Simulation summary

Compound & Symmetry & Functional & Volume per atom [Å^3/atom] & observed \\
\hline
HfNbMn3Al & #186 & r2SCAN meta-GGA & 16 & - \\
Ga2O3 & #186 & r2SCAN meta-GGA & 10 & Ga2O3 (C2/m): volume = 10.44 Å³/atom (273 K, diffraction) \\
Nd2O3 & #139 & r2SCAN meta-GGA & 16 & Nd2O3 (P321): volume = 15.35 Å³/atom (diffraction) \\
Ag4PtSe3 & #2 & r2SCAN+rVV10 & 20 & - \\